WMoS₂Se₂ (space group Pm), (001) in-plane biaxial strain of -4.5% by GW (G0W0@PBE) (remark: doubtful) -> calculated minimum direct band gap 1.505 eV; vs measured: WMoS2Se2 (alloy, P63/mmc): optical gap 1.74 eV (nanostructure, UV-Vis absorbance)
Na2Au2TeSe (space group P4mm) by PET-MAD-S 1.6 (machine-learned potential) -> cell volume per atom 23.6 Å^3/atom